Simulation summary

1. CuNbS$_{3}$ (space group No. 62): r2SCAN+rVV10 net magnetization 0.0 μ_B/atom
2. SrCr$_{2}$O$_{4}$ (space group No. 227): PBE volume 13 A^3/atom [experiment: SrCr2O4 (Pmmn): volume 12.51 Å³/atom (diffraction)]
3. Li$_{4}$BiCuS$_{4}$ (space group No. 164): r2SCAN+D4 volume 18 A^3/atom
4. Ce2TiB5 (space group Pmma): PBE modulus of elasticity in shear 124 GPa, Young's modulus 285 GPa
5. BeP$_{2}$O$_{6}$ (space group No. 192): r2SCAN+rVV10 theoretical density 1.73 g/cm³, ΔE vs. competing phases 66 meV atom⁻¹, cohesive energy (E$_{coh}$) 5.59 eV atom⁻¹
6. UAsS (space group No. 129): r2SCAN+rVV10 E$_{form}$ -1.5 eV atom⁻¹
7. Ca2CrSbO6 (space group P21/c), double counting: following, kelvin: 600: PBEsol+DMFT at 600 K mean persistent Cr moment (DMFT) 2.9 μB
8. Rb$_{2}$TlInTe$_{4}$ (space group No. 82): r2SCAN+rVV10 theoretical density 5.05 g/cm³, ΔE vs. competing phases 76 meV atom⁻¹
9. GdAuAl$_{3}$ (space group No. 129): r²SCAN (remark: metallic, and in good metals electrons carry most of the heat) Debye sound velocity 2.65 km/s, maximum sound velocity over all directions 4.73 km/s, min. single-crystal sound speed (all directions) 2.02 km/s, polycrystalline acoustic impedance 33.4 MRayl, minimum lattice thermal conductivity at room temperature (Cahill model) 0.66 W/mK
10. Cs$_{3}$NiGe$_{5}$ (space group No. 155): r²SCAN theoretical density 4.91 g/cm³, ΔE vs. competing phases 150 meV atom⁻¹, cohesive energy (E$_{coh}$) 3.02 eV atom⁻¹, electronic density of states at the Fermi level N(E$_{F}$) 0.37 per eV per atom
11. ZrCo$_{3}$B$_{2}$ (space group No. 191), spin-paired calculation: r²SCAN bulk elastic modulus 264 GPa
12. Cu$_{3}$Mo$_{4}$O$_{12}$ (space group No. 204): PBEsol E$_{form}$ -1.6 eV atom⁻¹